Simulation summary

ordered Zn0.25Cd0.75O [P-43m]
functional: DFT (r2SCAN)
atomic volume: 15.0 Å³ per atom

Rb2Sn2O3 [R-3m]
functional: DFT (LDA)
atomic volume: 21.6 Å³ per atom
experimental value: volume = 23.07 Å³/atom (diffraction)

Cu3TaSe2S2 [Cmm2]
functional: DFT (r2SCAN)
atomic volume: 21.7 Å³ per atom

Pb2ZrTiO6 [Amm2]
functional: SevenNet-0 (machine-learned potential)
atomic volume: 14.5 Å³ per atom